Computed values

Experimentally, Zn3N2 (Ia-3) has a density of 6.22 g/cm³ (cubic, 298 K). Experimentally, Zn3N2 (cubic anti-bixbyite, Ia-3) has a band gap of 1.15 eV (film, optical transmittance and reflectance). According to r²SCANh, Zn<sub>3</sub>N<sub>2</sub> in Ia-3, cubic has a computed minimum direct band gap of 0.77 eV, a density of 6.53 g/cm^3 and an energy above the convex hull of competing phases of -39 meV per atom.
According to r²SCANh, Ba<sub>3</sub>SrTi<sub>4</sub>O<sub>12</sub> in I4mm, tetragonal has a computed bandgap energy of 3.1 eV.
At the r²SCAN level, CdAlSbSe in Pmn2<sub>1</sub>, orthorhombic shows a computed bandgap energy of 1.1 eV.
According to r²SCAN, a C interstitial defect (C<sub>i</sub>) in Co<sub>14</sub>Al in P4<sub>2</sub>/mnm, tetragonal has a binding energy of a single interstitial C atom of -1.54 eV, a volume occupied by a single inserted C atom of 5.8 Å3 and a total magnetic moment of the cell with one extra C atom relative to the pristine cell of -1.74 Bohr magnetons.
In experiments on CuAlSiSe4 (tetragonal), the density is 4.23 g/cm³. At the r²SCAN+rVV10 level, CuAlSiSe<sub>4</sub> in I-4, tetragonal shows a density of 4.52 g/cm^3, an energy above the convex hull of competing phases of 1 meV per atom and an E<sub>coh</sub> per atom of 3.99 eV/atom.
According to r²SCAN, BaLaGa<sub>3</sub>O<sub>7</sub> in Cmm2, orthorhombic has a shear modulus of elasticity of 45 GPa and a modulus of elasticity of 117 GPa.
According to r²SCAN+rVV10, zinc blende SnC has a density of 6.80 g/cm^3 and an E<sub>coh</sub> per atom of 4.87 eV/atom.
According to r²SCAN, GaSn<sub>2</sub>Bi in I-42d, tetragonal has an elongation of the equilibrium crystal habit of 1, a flatness of the Wulff construction of 1.041, an area-weighted mean surface energy from the Wulff construction of 0.48 J m-2, a formation energy ΔE<sub>f</sub> for a 5 nm crystallite of 0.169 eV/atom and a Wulff shape sphericity Ψ of 0.92.
According to r²SCAN, Fe<sub>15</sub>Pt<sub>40</sub>As in P1, triclinic has an enthalpy of formation of -0.2 eV/atom.
According to r²SCAN, the (130) surface of Y3IrO in Cmcm has a work function of 3.3 eV.
According to r²SCAN, MnPt<sub>4</sub>Cu<sub>3</sub> (114) in I4/mmm, tetragonal has a fluorine adsorption energy calculated with the r²SCAN functional of -0.209 eV.
According to r²SCAN, Y5Zn2 in C2/c (remark: the magnetic order is undecided) has a largest site-resolved magnetic moment of 0.06 Bohr magnetons, a magnetization of 0.04 T, an unsigned degree of spin polarisation at E<sub>F</sub> of 38 % and a lowest energy among non-FM spin configurations, referenced to FM of 1 meV per magnetic atom.
According to DD-r²SCANH with spin-orbit coupling, ZnAl<sub>2</sub>GeN<sub>4</sub> in I-42m, tetragonal has a DD-r²SCANH direct–fundamental gap difference E<sub>g</sub>,dir − E<sub>g</sub> of 0.00 eV.
According to r²SCAN+U+rVV10, Ca<sub>3</sub>Mn<sub>2</sub>O<sub>7</sub> (100) in Cmc2<sub>1</sub>, orthorhombic has a χ (semilocal DFT) of 2.80 eV and an ionization energy (IE) calculated with a semilocal XC functional of 4.41 eV.
At the G₀W₀@r²SCAN level, sodalite-type Ca<sub>4</sub>Al<sub>6</sub>O<sub>13</sub> shows a computed direct–fundamental quasiparticle gap difference (G₀W₀, electron–hole interaction neglected) of 0.00 eV.
At the r²SCAN level, Pt<sub>3</sub>Sb<sub>2</sub> (001) in Ibam, orthorhombic (slab: large) shows an oxygen adsorption energy calculated with the r²SCAN functional of 1.12 eV.